{"formula": "clean W(110)", "case": "reaction Mo(NtBu)2(NMe2)2 → Mo(NtBu)2(NMe2)* + NMe2* (Mo(NtBu)2(NMe2)2 = bis(tert-butylimido)bis(dimethylamido)molybdenum) at a full inhibitor layer of bis(dimethylamino)dimethylsilane (bound by SiMe2(NMe2)2 → SiC4H12N* + C2H6N*; 1.3 per nm²), less one molecule per cell,, surface cell area 1.48 nm²", "xc": "rev-vdW-DF2//r²SCAN+rVV10", "remark": "not checked against measurements; an unconfirmed saddle; the inhibitors move aside, over an unknown barrier", "transition-state energy (relative to the separated reactants) [eV]": -2.77, "shift of the transition-state energy by the inhibitor (inhibited less uninhibited surface, each at its best site) [eV]": 1.98}
{"formula": "Mg4 supported on H-capped Si(111), with a single H atom per top-layer Si atom", "case": "minimum-energy configuration found, non-reacted with the surface", "xc": "rev-vdW-DF2", "remark": "the same calculation in r2SCAN+rVV10 missed its lab check; a larger cell may hold a lower, longer shape; rests on an intact structure that is metastable against reacting with the surface", "binding energy per atom against isolated adatoms (positive if bound) [eV]": 0.22, "energy to detach one atom as an isolated adatom [eV]": 0.41, "energy per atom relative to the bulk metal [eV]": 1.01, "binding energy per atom against free atoms (positive if bound) [eV]": 0.37, "energy to split into adsorbed clusters of 2 and 2 atoms [eV]": 0.68}
{"formula": "a-InGaZnO4", "case": "O atom (bonded to 2 In and 1 Zn; 2.76 Å from the defect) at an O vacancy (charge 0; the missing O was bonded to 1 In, 1 Ga and 2 Zn; nearest metals Zn at 1.5 Å, Ga at 2.0 Å, Zn at 2.3 Å, In at 2.9 Å and Ga at 3.3 Å)", "xc": "DFT (r2SCAN)", "remark": "not checked against measurements; a learned potential made the glass; with the core hole its sign may differ", "initial-state O 1s binding-energy shift (relative to its element's mean in the defect-free film) [eV]": -0.83, "initial-state O 1s binding-energy shift (relative to the same atom without the defect) [eV]": 0.23}
{"formula": "Bi-substitutional O in freestanding ML BiOCl", "xc": "hybrid DFT (HSE06)", "remark": "a further charge may be stable", "most stable charge with Fermi level in mid gap [e]": -1, "highest stable charge [e]": 2, "lowest stable charge [e]": -2}
{"formula": "initially bare Cu(110), after adsorbing 8.4 F per nm²", "case": "reaction F(g) → F(surface), 0.72 nm² cell", "xc": "r²SCAN+rVV10", "remark": "this method missed its lab check", "mean reaction energy (from zero up to this coverage) [eV]": -4.12}
{"formula": "α-cristobalite SiO2(101) with 4.9 single silanols per nm²", "case": "C atom (in C9H17N2O3Zr; bonded to 2 H, N and O) of the adsorbed product of the step O-Zr(C5H5)(NMe2)2* + O3 → O-Zr(C5H5)(NMe2)(NMeCH2-OOOH)* (earlier: ZrCp(NMe2)3 binds at O-H and loses NMe2 as HNMe2), coverage 0.61 per nm²", "xc": "PBEsol ΔSCF on r²SCAN+rVV10 geometries", "remark": "not checked against measurements; the product may have lower forms", "core-level C 1s binding-energy shift (relative to C bonded to 3 H and N in gaseous ZrCp(NMe2)3) [eV]": 1.67}
{"formula": "SiH2CH3(a) → CH3(a) + SiH2(a), NiSi(111), Ni/Si termination", "xc": "RPBE//rev-vdW-DF2", "activation barrier from the adsorbed reactant [eV]": 1.04}
{"formula": "β-Si3N4(0001) with surface densities of 6.0 nm⁻² for NH2 and 6.0 nm⁻² for NH", "case": "band of the symmetric N-H stretch of weakly hydrogen-bonded NH2 bonded to Si (2 modes per cell) at the reacting site before the step N-H* + SiMe2(NMe2)2 → N-SiMe(NMe2)2* + CH4, 1.5 nm² surface cell", "xc": "rev-vdW-DF2", "remark": "not checked against measurements", "infrared intensity (per cell, field normal to the surface) [km/mol]": 0.0}
{"formula": "gas-phase electron-impact dissociative ionization e + AsO(OH)2 → AsO(OH)⁺ + OH + 2e", "xc": "CCSD(T)//ωB97X-D3(BJ)", "remark": "not checked against measurements", "thermochemical threshold energy at 0 K [eV]": 12.19}
{"formula": "Ta", "sg": "Im-3m", "case": "under a constant hydrostatic pressure of 4 GPa, in shear on (112) along [-1-11], other stresses relaxed, stress and strain counted from the hydrostatic state", "xc": "DFT (r2SCAN)", "volume change (at 1.4% shear strain) [%]": 0.0, "volume change (at 3.5% shear strain) [%]": 0.1, "volume change (at 7% shear strain) [%]": 0.2, "volume change (at 10.5% shear strain) [%]": 0.3, "volume change (at 14% shear strain) [%]": 0.5}
{"formula": "Ce-substituted Pca2₁ HfO2, 37.5% of cation sites", "case": "no applied stress, random alloy modelled by one Hf20Ce12O64 SQS, single-domain, axis convention: 1 the longest axis, 3 parallel to P on the fluorite-referenced branch", "xc": "DFT (r2SCAN)", "remark": "not checked against measurements; the polar phase is strongly distorted", "elastic constant C44 [GPa]": 71, "elastic constant C55 [GPa]": 55, "elastic constant C66 [GPa]": 81}
{"formula": "gas-phase reaction ZrF3 → ZrF2 + F", "xc": "ωB97M-V//PBE0-D3(BJ)", "remark": "not checked against measurements; a ground state's spin is unsure", "reaction enthalpy at 298 K [kJ/mol]": 673.8}
{"formula": "Ru(0001) with one hcp-bound O atom per four top-layer Ru atoms (2×2 periodicity)", "case": "surface Ru atom (bonded to H and 9 Ru; 1.2 Å below the adsorbate-free surface's top heavy atom) beside intact adsorbed GaMe3, adsorbed at an areal density of 0.99/nm²", "xc": "r²SCAN on r²SCAN+rVV10 geometries", "remark": "at best metastable, as a reacted form is lower", "Bader charge of Ru (ground state) [e]": 0.06, "Bader charge of Ru (with the core hole, counting its charge) [e]": -0.23}
{"formula": "CoAl", "sg": "Pm-3m", "case": "free-standing 0.73 nm thick (111) film, 9 atomic layers, both faces Al-terminated", "xc": "r²SCAN on rescaled PBEsol geometries", "remark": "this method missed its lab check on elements' work functions", "work function [eV]": 4.65}
{"formula": "the gas-phase dissociation AlS⁻ → Al + S⁻", "xc": "ωB97M-V//ωB97X-D3(BJ)", "remark": "not checked against measurements", "dissociation energy at 0 K [eV]": 4.70}
{"formula": "alpha-WC", "xc": "DFT-PBEsol", "lattice constant a [Å]": 2.899, "lattice constant c [Å]": 2.827, "experimental value": "a = 2.906, c = 2.837 Å (hexagonal WC, ceramic, X-ray diffraction)"}
{"formula": "clean amorphous HfO2 surface", "case": "reaction Hf(OCH3)4* + 4 H* (on O) → Hf vacancy holding 4 H + Hf(OCH3)4(g) at a top Hf atom (originally bonded to 5 O), 1.19 nm² supercell", "xc": "ωB97M-V//r²SCAN+rVV10", "remark": "not checked against measurements; a state may be metastable; one patch of a glass that a learned potential made", "desorption energy of the etch product [eV]": 3.80}
{"formula": "4H-SiC", "sg": "No. 186", "case": "Mn_Si center, h configuration on the Si sublattice, M(q = -1) = 4 μ_B, M(q = -2) = 5 μ_B", "xc": "DD-r²SCAN", "remark": "such values missed their lab check", "relaxation energy (charge -1, from the geometry of charge -2) [eV]": 0.34, "Huang Rhys factor (charge -1, from the geometry of charge -2)": 4.5, "effective phonon energy (charge -1, along the -1/-2 configuration coordinate) [meV]": 66, "relaxation energy (charge -2, from the geometry of charge -1) [eV]": 0.36, "Huang Rhys factor (charge -2, from the geometry of charge -1)": 4.7, "effective phonon energy (charge -2, along the -1/-2 configuration coordinate) [meV]": 70}
{"formula": "free-standing monolayer 2H-WSe2 with N replacing Se next to a vacancy of Se in the opposite Se plane", "xc": "hybrid DFT (HSE06)", "remark": "such sites, shapes and spins missed their lab check", "net spin moment (charge -1) [μB]": 2, "distance from the N atom to its nearest neighbour, W (charge -1) [Å]": 1.95, "Bader charge of the N atom (charge -1) [e]": -1.45}
{"formula": "α-Al2O3 (0001), clean surface", "case": "etch step HBr(g) → Br (on 1 Al) + H (on 1 O) (HBr splitting its H-Br bond, starting over Al and O), 1.37 nm² supercell", "xc": "HSE06-D3(BJ)//r²SCAN+rVV10", "remark": "not checked against measurements", "reaction energy (from the separated reactants to the product) [eV]": -2.23, "energy of the same dissociation (from the separated reactants to its lowest product found, which may be bonded otherwise than in the equation) [eV]": -2.31}
{"formula": "the gas-phase protolysis Al(C2H5)3 + HI → Al(C2H5)2I + C2H6", "xc": "ωB97X-D3(BJ)", "Al-C distance (reacting bond in the first reactant) [Å]": 1.96, "Al-C Mayer bond order (reacting bond in the first reactant)": 1.03, "Hirshfeld charge on the Al in the first reactant [e]": 0.57, "H-I distance (reacting bond in the second reactant) [Å]": 1.61, "H-I Mayer bond order (reacting bond in the second reactant)": 0.99}
{"formula": "Ir", "sg": "Fm-3m", "case": "in uniaxial strain normal to (100), lateral lattice held", "xc": "DFT (r2SCAN)", "remark": "past the first instability in r2SCAN", "strain energy (at 12% tensile strain) [meV/atom]": 310.4, "strain energy (at 15% tensile strain) [meV/atom]": 450.8, "strain energy (at 18% tensile strain) [meV/atom]": 602.2, "strain energy (at 21% tensile strain) [meV/atom]": 759.0, "strain energy (at 24% tensile strain) [meV/atom]": 917.2, "strain energy (at 27% tensile strain) [meV/atom]": 1074.0}
{"formula": "HfZrO4", "sg": "Cmmm", "case": "interstitial B, in the growth that favours it most, with chemical potentials relative to the elements of -0.18 eV for B", "xc": "r²SCAN with HSE06 band edges", "remark": "a lower state may be missing; the host itself is unstable; the chemical potentials are unsure; not checked against measurements", "formation energy with Fermi level at valence band top (charge -4) [eV]": 22.38, "formation energy with Fermi level in mid gap [eV]": -1.28}
{"formula": "amorphous InGaZnO_x (In/Ga/Zn molar ratio 5/1/6)", "case": "Zn atom (bonded to 4 O at 1.96 to 2.02 Å), defect-free quenched configuration #2", "xc": "DFT (r2SCAN)", "remark": "such values missed their lab check; a learned potential made the glass; the sign means little, as η is near 1", "quadrupole coupling C_Q of ⁶⁷Zn [MHz]": 18.1, "field-gradient asymmetry η": 0.94}
{"formula": "dissociative attachment of a free electron to CH3Cl (gas phase, products CH2Cl⁻ and H)", "xc": "PBE0-D3(BJ)//ωB97X-D3(BJ)", "remark": "not checked against measurements", "thermochemical threshold energy at 0 K [eV]": 3.56}
{"formula": "3C polytype of SiC (F-43m) with arsenic substituting for 3.7% of the silicon at a dopant density of 1.8×10²¹ cm⁻³", "case": "non-SOC calculation, ordered array of neutral impurities, host at its undoped r2SCAN lattice constants", "xc": "TASK on r²SCAN geometries", "remark": "not checked against measurements", "calculated band gap of the undoped host [eV]": 1.990}
{"formula": "free-standing ZrO2 slab (parent phase: polar orthorhombic Pca21, orientation: (001), cation layers: 6)", "case": "polar axis c, with 1 × (O added as a peroxide) on each face per 27 Å² cell, faces named by its polarization as cut", "xc": "one-shot HSE06 on r²SCAN+rVV10 orbitals and geometries", "remark": "not checked against measurements", "energy of the crystal that it was cut from relative to the bulk monoclinic (P21/c) phase [meV per cation]": 62.4}
{"formula": "C dangling bond (backed by three Si) near the interface of nitrided SiO2 on 4H-SiC(11-20)", "case": "0.7 Å into the 4H-SiC from interface 2, total charge 0, reaction: C• + H2 → C-H + H", "xc": "DFT (r2SCAN)", "remark": "one path at one site in one model; the same calculation in HSE06 missed its lab check", "energy of the initial state relative to the neutral dangling bond alone and H2 in the gas [eV]": -0.01, "energy of the transition state relative to the neutral dangling bond alone and H2 in the gas [eV]": 0.58, "energy of the final state relative to the neutral dangling bond alone and H2 in the gas [eV]": 0.17, "reaction energy from separated reactants to separated products [eV]": 0.26}
{"formula": "O vacancy (V_O) in an MIM stack of amorphous Al2O3 with Pt(111) electrodes", "case": "in a-Al2O3, 9.0 Å from the outermost atomic plane of the electrode at interface 2, coordinated by 3 Al, 9.9×10¹³ cm⁻²", "xc": "DFT (r2SCAN)", "remark": "one site in one model", "number of Bader electrons that the electrode gains from the defect": 1.36, "shortest distance across the vacancy, Al-Al [Å]": 3.24}
{"formula": "O in place of one N atom in the top plane of the TiN(100) surface", "xc": "r²SCAN+rVV10 on rescaled rev-vdW-DF2 geometries", "remark": "the same calculation in rev-vdW-DF2 missed its lab check on pure metals; reference state: run without spin, though it may be magnetic", "segregation energy (from the like site 4.3 Å deep, negative if this site is favored) [eV]": -0.51}
{"formula": "the reaction CH2CHC(O)CCHC* + O* → CHCHC(O)CCHC* + OH* on Mo(110)", "xc": "r²SCAN+rVV10//rev-vdW-DF2", "remark": "the same calculation in rev-vdW-DF2 missed its lab check", "activation barrier from the separately adsorbed reactants [eV]": 1.43}
{"formula": "the gas-phase dissociative electron attachment e⁻ + Mg(OH)(OiPr) → Mg(OH) + OiPr⁻", "xc": "CCSD(T)//ωB97X-D3(BJ)", "remark": "not checked against measurements", "thermochemical threshold energy at 0 K [eV]": 2.42}